Simulation summary

At the GGA-PBEsol level, a (11-20)-oriented surface of RhCoPt2 in R-3m, No. 166 (film thickness 6.7 Å) shows an electron work function of 4.93 eV. At the r2SCAN+D3(BJ) level, PtSbSe in Pmn2_1, No. 31 shows a formation enthalpy of -0.45 eV per atom. At the MACE-MPA-0 (machine-learned potential) level, Pd2InPb3 in Fmm2, No. 42 shows a volume per atom of 23.5 Å^3/atom. According to GGA-PBEsol, Sc4AuZnGa2 in R-3m has a density of states N(E) averaged over approximately E_F ± 0.4 eV of 0.720 states/eV per atom. At the r2SCAN meta-GGA level, a (001)-oriented surface of LiCaSb in Pnma, No. 62 (film thickness 12.3 Å) shows an electron affinity χ of 1.67 eV. At the GGA-PBEsol level, Fe3CoNi3 in R3m, No. 160 shows a lattice parameter a of 2.466 angstrom, a c lattice constant of 42.83 angstrom, a volumetric mass density of 8.894 g/cm^3, an average nearest-neighbor distance ⟨d_NN⟩ of 2.463 angstrom and a smallest interatomic separation of 2.459 angstrom. At the MS-B86bl level, aluminum at the iridium position in tetragonal VIr (substituted fraction x = 1/16) (remark: doubtful: it includes the strain energy of another functional's geometry) shows a ΔE_sub of 0.00 eV. At the GGA-PBEsol level, a (10-10)-oriented surface of AgF in P6_3/mmc, No. 194 (film thickness 13.2 Å) shows a surface energy per unit area of 0.34 J/m². At the r2SCAN meta-GGA level, NiAl5 in I4/mcm, No. 140 shows a lattice parameter a of 6.168 angstrom and a c lattice constant of 9.768 angstrom. According to HISS, a (100) film of WIr3 (t_film ≈ 9 Å, surface ∥ parent {0001}_hex, Co replacing the outermost Ir) (remark: doubtful) has an electron work function of 4.53 eV. At the EV93 level, a (010)-oriented surface of MgTi4N5 in Immm, No. 71 (film thickness 4.2 Å) shows a density of states N(E) averaged over approximately E_F ± 0.2 eV of 0.338 states/eV per atom. According to r2SCAN+rVV10, Zn substituting for Al in MnAl in Pm-3m (1 in 16) (remark: doubtful) has a net magnetic moment of the simulation cell (spin only) of 51.62 μB. At the HSE06 hybrid DFT level, indium at the nickel position in Ca2NiN2 in I4/mmm, No. 139 (substituted fraction x = 1/6) shows a theoretical energy separation between the highest filled and lowest empty states of 0.708 eV and a max. atomic spin moment m_s of 1.247 μB. According to BEEF-vdW, bismuth at the copper position in delafossite ScCuO2 in R-3m, No. 166 (substituted fraction x = 1/7) (remark: doubtful: differences from other cells or methods may come from unequal k-meshes, smearings or other settings) has a max. atomic spin moment m_s of 0.477 μB. According to r2SCAN meta-GGA, Hf2RuPdBi2 in I-42d, No. 122 has a directionally averaged hole effective mass (harmonic mean) of 0.280 m₀. According to PBEsol+DMFT, a (010)-oriented surface of ordered Mn2Ga0.5Al2.5 in C2/m, No. 12 (film thickness 7.9 Å) has a largest local d moment surviving at long times in the paramagnet of 3.379 μB and a largest equal-time local magnetic moment of any d shell of 3.545 μB. At the HISS level, the (100) surface of Ba2CuGe2O7 in P-421m (8.5 Å film) shows an ionization potential of 5.54 eV. At the WC level, TaMo2C2 in C2/m shows a theoretical VBM–CBM gap of 0.00 eV. According to HSE06 hybrid DFT, a (001)-oriented surface of Ba2Cu4Zn5 in C2/m, No. 12 (film thickness 18.7 Å) (remark: doubtful: it includes the strain energy of another functional's geometry) has a surface energy per unit area of 0.66 J/m². At the HSE12 level, the (11-20) surface of VTa2NbC4 in R-3m (4.6 Å film) shows a density of states N(E) averaged over approximately E_F ± 0.2 eV of 0.353 states/eV per atom. At the DFT-LDA level, a (100)-oriented surface of IrAlO4 in Cmmm, No. 65 (film thickness 9.3 Å) (remark: doubtful: it includes the strain energy of another functional's geometry) shows a surface energy per unit area of 2.82 J/m². At the r2SCAN meta-GGA level, a neutral vacancy on the lanthanum sublattice in monazite LaPO4 (periodic cell with 24 atoms) shows a net magnetic moment of the simulation cell (spin only) of 3 μB and a max. atomic spin moment m_s of 0.425 μB. According to GGA-PBEsol, a neutral tellurium antisite on the selenium site in a sheet of Pt3TeS4Se (36-atom simulation cell, with respect to the elemental phases) has a ΔE_f of 0.30 eV. According to GGA-PBEsol, neutral interstitial zirconium in Zr4AlC3 in P6_3/mmc, No. 194 (48-atom simulation cell, with respect to the elemental phases) (remark: doubtful) has a ΔE_f of 0.24 eV. At the GGA-PBEsol level, MgTiGa2 in P4/mmm, No. 123 shows a density of states N(E) averaged over approximately E_F ± 0.4 eV of 0.426 states/eV per atom. According to HSE06 hybrid DFT, a (100)-oriented surface of In3PAs2 in Imm2, No. 44 (film thickness 6.4 Å) has a theoretical VBM–CBM gap of 1.12 eV. In the lab, bulk In3PAs2 (alloy, F-43m) shows a band gap of 0.7 eV (0 K, transmission edge and photoluminescence). According to PET-MAD-S 1.6 (machine-learned potential), CaYSe2F in P4/nmm, No. 129 has a volume per atom of 22.8 Å^3/atom. At the r2SCAN meta-GGA level, a (010)-oriented surface of CuZnGaSe3 in Cm, No. 8 (film thickness 4.0 Å) shows an ionization potential of 5.25 eV. At the MACE-MPA-0 (machine-learned potential) level, a neutral N interstitial in Ti3GeN in Cmcm (30-atom cell, from the pure elements) shows a ΔE_f of -0.61 eV. At the PET-OMat-S (machine-learned potential) level, Ba6Sn3Al2In in Cm, No. 8 shows a volume per atom of 44.7 Å^3/atom. At the r2SCAN meta-GGA level, a (100)-oriented surface of Zr4PtZn in C2/m, No. 12 (film thickness 5.4 Å) (remark: doubtful: it includes the strain energy of another functional's geometry) shows a surface energy per unit area of 2.14 J/m². At the GGA-PBEsol level, Ba3TiFe2O9 in P-3m1 shows a formation enthalpy of -2.46 eV per atom.